Calculated properties

compound, symmetry, case, method, remark, volume [Å³/atom], experimental value
Au2HgGeTe4, I-42m, +0.5% uniaxial strain along [100], PET-MAD-S 1.6 (machine-learned potential), -, 32, -
Se6Si2Ti, P-31m, -, GGA-PBEsol, -, 20, -
Cu4PdSc, F-43m, -, AM05, -, 13, -
ordered Ga1.75Al0.25NP, P3m1, -, r²SCAN, -, 15, -
Ag3AlIn2Pd3Pt3, Cmm2, -, PET-OMat-S (machine-learned potential), -, 17, -
ordered Ta1.5Nb0.5Rh2In, Amm2, +0.8% (010) biaxial strain, r²SCAN, -, 17, -
Sn3Ge2Si3, P3m1, -, HSE, -, 26, -
S8SiV4, F-43m, -, PET-OMat-S (machine-learned potential), -, 17, -
AgAuZn2Zr2, P-6m2, under 7.5 GPa, HSE, -, 17, -
gamma-TeO2, P212121, -3.6% uniaxial strain along [100], r²SCAN, -, 15, unstrained TeO2 (P212121): volume = 15.23 Å³/atom (diffraction)
Al3AsP2, I-4m2, +1% (001) biaxial strain, GGA-PBEsol, -, 21, -
magnesium germanium nitride, R3m, -, HSE, -, 12, -
Al5Mo, Amm2, -, EAM (force field), -, 17, Al5Mo (R-3c): volume = 15.47 Å³/atom (diffraction)
hexagonal Sb2Te, P-3m1, -, vdW-DF-cx, -, 32, -
Ba3Y, Pmm2, -, HSE, -, 53, -
AgGaSc2, Fm-3m, -, OFR2, -, 19, -
NiSc2Zn, P4/mmm, -, MS0, -, 17, -
GeSi3TaTi, C2, -, DFT-LDA, -, 14, -
BiInS2, C2/m, under 2 GPa, GGA-PBEsol, -, 25, -
C2SiTi2V, P3m1, -, GGA-PBEsol, -, 11, -
InMgZr2, I4/mmm, -, DFT-LDA, -, 21, -
FO2PbSc, P21/m, -, GGA-PBEsol, -, 15, -
Cd3PbTe4, Cm, -, r2SCANh, -, 36, -
CSi5, P3m1, -, GGA-PBEsol, -, 17, -
ordered MgSe0.5Te0.5, P3m1, under 1.5 GPa, SCAN, -, 29, -
InN3Sc2, P-3m1, under 8 GPa, r2SCAN0, -, 11, -
Ba2SnS4, P21/m, -, MS1, -, 31, Ba2SnS4 (Pna21): volume = 29.54 Å³/atom (diffraction)
L10 manganese aluminum, -, -, BEEF-vdW, -, 13, -
Cu3Te2, P4mm, -, GGA-PBEsol, -, 19, -
MnPbRb2S4, I-42m, -, HSE, not the ground state, 28, -
CuInSTe, Cc, -, GGA-PBEsol, -, 25, -
Pd3Si2, R-3m, -2.4% (0001) biaxial strain, HSE, -, 14, -